Simulation summary

At the r2SCANh level, K12Ti11WS30 [P1] shows a formation energy of -1.52 eV/atom.
At the r2SCAN+rVV10 level, the (01-13) surface plane of trigonal Sr4Mg2Sb2S3 [P-3m1] shows a surface energy of 0.52 J/m2.
At the r2SCAN+rVV10 level, orthorhombic Y4C5 [Pbam] shows a volume of 16.0 Å³/atom.
According to r2SCAN+rVV10, tetragonal Ga4SnSb2Te [I-42m] has a bulk modulus of 51 GPa.
At the HSE06 level, tetragonal CsSi [I4_1/a] shows a calculated band gap of 1.62 eV.
According to r2SCAN, Sc3HfZrCN4 [P63mc] has a bulk modulus of 222 GPa.
At the r2SCAN level, the (121) surface plane of orthorhombic U3Rh4P4 [Immm] shows a work function of 3.78 eV.
According to r2SCAN, tetragonal AgHg2GaS4 [P4_2/n] has a magnetic moment of 0.00 μB/atom.
At the r2SCAN+rVV10 level, GaAlS3 [P31c] shows a formation energy of -1.02 eV/atom.
According to r2SCAN, the (110) surface plane of orthorhombic IrPt3Si2 [Pmmm] has a work function of 5.08 eV.
At the r2SCAN level, monoclinic MgZr2O5 [C2/c] shows a formation energy of -3.46 eV/atom.
According to r2SCAN, the (11-22) surface plane of hexagonal ZrPtGa [P-62c] has an adsorption energy of whole CH4 in r2SCAN of -0.26 eV.
According to G0W0@r2SCAN, CsCl-type TlCl has a calculated band gap by G0W0 of 3.65 eV. In experiments on it, the band gap is 3.2 eV (cubic).
According to r2SCAN, hexagonal MgCrO4 [P6_3mc] has a volume of 12.1 Å³/atom. As measured, MgCrO4 (Cmcm) has a volume of 11.78 Å³/atom (diffraction).
At the the study of adsorption in HSE06+D4 (starting from r2SCAN's structures) level, the (110) surface plane of tetragonal SrZn2Ga2N4 [P4/m] (slab: large) (remark: at this coverage) shows an adsorption energy of H by HSE06+D4 of -0.51 eV.
At the r2SCAN level, orthorhombic Cm3TaO7 [Ama2] shows a largest atomic moment of 6.43 μB, a magnetisation of 0.00 T and a lead of parallel spins over the best other order of -20 meV per magnetic atom.